DFT results

Q: What does r²SCAN give for monoclinic Si6 Ta1 Ti1 V1 (space group P2, no. 3) (+2% uniaxial deformation along [010])?
A: The density of electronic states g(E) within roughly 0.2 eV on either side of the Fermi level is 0.297 states/eV per atom, the strain-induced change in total energy is 6.978 meV per atom and the σ (uniaxial, tension positive) is 8.281 GPa.

Task: estimate the r²SCAN result for tetragonal Ba2 O6 Pb1 Zr1 (space group I4/m, no. 87).
Answer: cell volume per atom 15 Å³/atom

Task: estimate the r²SCAN result for rhombohedral Cd1 Pb1 Se1 Te1 (space group R3m, no. 160) (+0.8% uniaxial deformation along [0001]).
Answer: cell volume per atom 29 Å³/atom

Q: What does PBEsol give for LuScTa2O8 (space group P2) (-2.25% biaxial strain in the (001) plane)?
A: The maximum first-shell bond length around scandium is 2.140 Å and the lattice strain Δd/d_0 of the (001) planes is 1.693 %.

Task: estimate the vdW-DF2 result for monoclinic Pt1 Se4 Ti1 (space group P2/m, no. 10).
Answer: formation energy from the elements -0.7 eV/atom

Task: estimate the PBEsol result for orthorhombic Hf1 O4 Sn1 (space group Cmmm, no. 65) (remark: without LO-TO splitting).
Answer: highest phonon wavenumber at q = 0 (without LO–TO splitting) 762 cm⁻¹

Q: What does revPBE+D3 give for orthorhombic Al1 B3 N4 (space group Imm2, no. 44) (external pressure of 1.5 GPa)?
A: The cell volume per atom is 9 Å³/atom.

Task: estimate the PBEsol result for tetragonal Co2 Fe5 Mn1 Ni2 (space group P4/mmm, no. 123).
Answer: lattice parameter along the a axis 2.850 Å, length of lattice vector c 13.48 Å, volumetric mass density 8.639 g/cm3 and average nearest-neighbor distance 2.416 Å

Q: What does LDA give for TiMo2ReTe8 (space group P-6m2)?
A: The density of electronic states g(E) within roughly 0.4 eV on either side of the Fermi level is 0.450 states/eV per atom.

Task: estimate the PET-OMAD-S (machine-learned potential) result for PbZnS2 (space group R-3m).
Answer: cell volume per atom 20 Å³/atom

Task: estimate the PBEsol result for NaLiTaNbO6 (space group R3).
Answer: cell volume per atom 11 Å³/atom

Task: estimate the PBEsol result for monoclinic Hf1 Mo2 V1 (space group P2/m, no. 10).
Answer: B_0 198 GPa

Task: estimate the PBE result for NiAs2 (space group Fm-3m) (+1.5% uniaxial strain along [110]).
Answer: density of electronic states g(E) within roughly 0.2 eV on either side of the Fermi level 0.326 states/eV per atom, mean magnitude of the group velocity on the Fermi surface 5.414 10⁵ m/s, strain-induced change in total energy 0.765 meV per atom and σ (uniaxial, tension positive) 1.024 GPa

Task: estimate the PBEsol result for MgZnO2 (space group P3m1) (+2% biaxial strain in the (10-10) plane, other dimensions held).
Answer: theoretical lowest direct band-gap energy E_dir 1.512 eV
When MgZnO2 (alloy, P63mc) is measured, the band gap is 4.5 eV (film).

Q: What does PET-MAD-S 1.6 (machine-learned potential) give for W2Mo (space group Fmmm)?
A: The cell volume per atom is 16 Å³/atom.

Q: What does MACE-MPA-0 (machine-learned potential) give for tetragonal Fe1 Mn1 Ni2 (space group P4/mmm, no. 123) (-3% (001) biaxial strain)?
A: The cell volume per atom is 11 Å³/atom.